DFT results

At the MACE-MPA-0 (machine-learned potential) level, GaAlO3 (space group R32) shows a bulk modulus B of 223 GPa.
At the PET-OMat-S (machine-learned potential) level, Hf3ZrTi2N6 (space group Pm) shows a bulk modulus B of 248 GPa.
According to Stillinger-Weber (force field), HgZn2Se3 (space group Imm2) has a bulk modulus B of 60 GPa.
According to DFT (PBE), hexagonal perovskite RbNiCl3 has a bulk modulus B of 16 GPa.
At the SevenNet-0 (machine-learned potential) level, Ta3NbCr2N6 (space group P3) shows a bulk modulus B of 229 GPa.
According to PET-OMat-S (machine-learned potential), Hf4PtCd (space group C2/m) has a bulk modulus B of 125 GPa.
At the PET-OMat-S+D3(BJ) (machine-learned potential) level, Cs2Ga2Te3S (space group P1) shows a bulk modulus B of 11 GPa.
At the PET-OMat-S (machine-learned potential) level, Pt2LiAg3H4 (space group C2) shows a bulk modulus B of 79 GPa.
According to r2SCAN meta-GGA, Si3Ge (space group Fmm2) has a bulk modulus B of 83 GPa.
At the MACE-MPA-0 (machine-learned potential) level, InGaO3 (space group R3c) shows a bulk modulus B of 162 GPa.
According to PBE+D3(BJ), PbMnCl2I2 (space group P2/m) has a bulk modulus B of 18 GPa.
At the DFT (PBEsol) level, GaN shows a bulk modulus B of 189 GPa. Experimentally, GaN (P63mc) has a bulk modulus of 210 GPa (isotropic average of measured elastic constants).